Computed values

| formula | symmetry | case | method | remark | result | observed |
|---|---|---|---|---|---|---|
| Ba2CuSe3 | P-6, hexagonal | - | DFT-PBE | - | DOS near E_F (about ±0.2 eV) 0.762 states/eV per atom; DOS spin polarization near E_F -21.99 %; maximum local spin moment 0.262 μB | - |
| CrFeNi2 | P4mm, tetragonal | - | MACE-MPA-0 (machine-learned potential) | - | elastic tensor component C44 128.5 GPa; polycrystalline Poisson's ratio ν (Hill average) 0.310; longitudinal sound velocity v_l (polycrystalline) 5.987 km/s; transverse elastic wave velocity in the polycrystal 3.139 km/s; Debye temperature Θ_D from the average sound velocity 466.1 K | - |
| Sn2SiC | P-6m2, hexagonal | - | DFT (LDA) | - | mean atomic volume 23.6 Å³/atom | - |
| titanium orthosilicate | Cmmm, orthorhombic | uniaxial [100] strain of -1.5% | DFT-PBE | doubtful | average high-frequency dielectric constant 5.727 | - |
| LiCuBi2S6 | R3, rhombohedral | - | DFT-PBE | - | mean atomic volume 22.7 Å³/atom | - |
| Ge3Si | P63mc, hexagonal | under biaxial strain of -1.6% in the (0001) plane | MACE-MPA-0 (machine-learned potential) | - | mean atomic volume 22.0 Å³/atom | - |
| HfSSe | P3m1, trigonal | sheared by +4.5% between the [1-100] and [11-20] axes | GW (G0W0@PBE) | - | calculated smallest valence-to-conduction band gap at the same k-point 2.099 eV | - |
| GeSi11 | Pmm2, orthorhombic | uniaxial [010] strain of +1% | DFT (LDA) | - | mean atomic volume 20.1 Å³/atom | - |
| Li6SnWS8 | P-42m, tetragonal | - | DFT-PBE | - | wavenumber of the lowest-lying optical phonon at the Brillouin zone centre (negative if imaginary) 17.69 cm^-1 | - |
| KHfPBr2 | P-6m2, hexagonal | - | DFT-PBEsol | - | formation energy -1.21 eV/atom | - |
| Cr3AsF12 | Im-3m, cubic | - | PBE+U | - | magnetic moment 0.19 μB per atom | - |
| SnSi11 | C222, orthorhombic | 3 GPa | WC | - | calculated band-gap energy 0.00 eV | - |
| SnMoS4 | P-6m2 | - | r2SCAN+rVV10 | - | mean atomic volume 20.2 Å³/atom | - |
| rocksalt hafnium nitride | - | - | DFT-r2SCAN | - | compression modulus 292 GPa | bulk modulus = 260 GPa |
| Cr6Cu2CN | Fm-3m, cubic | - | DFT (LDA) | - | DOS near E_F (about ±0.2 eV) 1.355 states/eV per atom | - |
| PdCrO2 | C2/m, monoclinic | uniaxial [010] strain of -3% | DFT (LDA) | - | maximum local spin moment 2.446 μB | PdCrO2 (R-3m): ordered moment = 2.2 μB (for Cr, at 2 K, by neutron diffraction, on a single crystal) |
| sodium thioantimonate | P-421c, tetragonal | 3 GPa | PET-OMat-S+D3(BJ) (machine-learned potential) | - | mean atomic volume 20.1 Å³/atom | - |
| rocksalt indium nitride | Fm-3m, cubic | - | LAK | - | calculated band-gap energy 0.54 eV | InN (phase not stated): band gap = 0.7 eV (298 K, low doping, approximate) |
| pyrite-type zinc diselenide | Pa-3, cubic | - | DFT-PBE | - | unit-cell parameter a 6.363 angstrom; mass density 5.758 g/cm^3; nearest-neighbor distance averaged over all atoms 2.488 angstrom | a = 6.293 Å |
| NiCuAl | P3m1, trigonal | - | WC | - | DOS near E_F (about ±0.2 eV) 0.457 states/eV per atom | - |
| Cs2LiLuCl6 | R-3m, rhombohedral | - | DFT-r2SCAN | - | formation energy -2.43 eV/atom | - |
| WSSe | P-6m2, hexagonal | - | PBE0@PBE | - | calculated band-gap energy 1.51 eV | WSSe (P3m1): optical gap = 1.89 eV (film, 1 layer, 4 K, reflectance contrast and photoluminescence) |
| IrCoSi2 | P21, monoclinic | uniaxial [001] strain of +2.4% | DFT-PBEsol | - | elastic strain energy 3.410 meV/atom; uniaxial stress (tension positive) 3.675 GPa | - |
| silicon | I4/mmm, tetragonal | initial space group I4/mmm | DFT (LDA) | - | mean atomic volume 14.0 Å³/atom | Si (Fd-3m): volume = 20.02 Å³/atom (298 K, diffraction) |
| WReSe4 | P-6m2, hexagonal | 1 GPa | rVV10 | - | mean atomic volume 20.9 Å³/atom | - |
| Th2P2SeS | P21/m, monoclinic | 3 GPa | LDA (VWN) | - | DOS near E_F (about ±0.4 eV) 0.278 states/eV per atom | - |
| Ba4Zr3SnO12 | P4/mmm, tetragonal | (001) biaxial strain, ε_∥ = +2%, ε_⊥ = 0 | PBE0@PBE | - | calculated smallest valence-to-conduction band gap at the same k-point 5.113 eV | - |
| defect chalcopyrite mercury indium selenide | - | - | DFT-r2SCAN | - | average electron effective mass 0.12 m₀ | - |
| PtCo2Ni | P3m1 | -2.4% uniaxial strain along [1-100] | PW91 | - | DOS near E_F (about ±0.2 eV) 0.899 states/eV per atom; Fermi velocity averaged over the Fermi surface 3.524 10⁵ m/s; DOS spin polarization near E_F -62.49 %; maximum local spin moment 1.791 μB; elastic strain energy 7.226 meV/atom; uniaxial stress (tension positive) -7.872 GPa | - |
| AlGa3N4 | P3m1, trigonal | uniaxial [11-20] strain of -1.5% | AM05 | - | average electron effective mass 0.20 m₀ | - |
| In5As3Sb2 | I-4m2, tetragonal | - | MACE-MPA-0 (machine-learned potential) | - | compression modulus 46 GPa | - |
| Zr2InSe3 | P-3m1, trigonal | - | DFT-PBE | - | DOS near E_F (about ±0.2 eV) 0.591 states/eV per atom | - |